Calculated properties

DFT (r2SCAN) predicts that NiTa3S6 (P6_322, #182) has an E_f of -1.2 eV/atom.
vdW-DF3-opt2 predicts that vulcanite copper(II) telluride has an E_f of 0.0 eV/atom. As measured, it has a formation enthalpy of -23.6 kJ/mol, or -0.1223 eV/atom (powder, 298 K, emf).